Compound; Space group; Case; measured; Theory; Result
ordered Zr0.75Ti0.25N; R-3m; compare: mixture; -; RPBE; "volume in RPBE 11.69 Å³ per atom; formation energy in RPBE -1.510 eV per atom"
Sc6GeS5; C2/m; compare: mixture; -; RPBE; "volume in RPBE 18.91 Å³ per atom; formation energy in RPBE -1.620 eV per atom"
hcp iron; P6_3/mmc; compare: elements; Fe (Im-3m): volume = 11.78 Å³/atom (diffraction); RPBE; "volume in RPBE 12.45 Å³ per atom; formation energy in RPBE 0.173 eV per atom; largest moment on an atom in RPBE 2.65 μB"
TaGe; P2_13; compare: mixture; -; RPBE; "volume in RPBE 17.25 Å³ per atom; formation energy in RPBE -0.271 eV per atom"
AlSc15Mg8O32; R-3m; compare: mixture; -; RPBE; "volume in RPBE 12.36 Å³ per atom; formation energy in RPBE -3.075 eV per atom"
TaHfAs; Pnma; compare: mixture; -; RPBE; "volume in RPBE 18.39 Å³ per atom; formation energy in RPBE -0.635 eV per atom"
B2 RhMn; -; compare: elements; volume = 14.10 Å³/atom (diffraction); RPBE; "volume in RPBE 14.38 Å³ per atom; formation energy in RPBE -0.248 eV per atom; largest moment on an atom in RPBE 3.65 μB"
Ni2Zr2Si3; Cmcm; compare: mixture; -; RPBE; "volume in RPBE 15.17 Å³ per atom; formation energy in RPBE -0.789 eV per atom"
Nb2Cu3O8; P-1; compare: mixture; -; RPBE; "volume in RPBE 13.20 Å³ per atom; formation energy in RPBE -1.510 eV per atom; largest moment on an atom in RPBE 0.59 μB"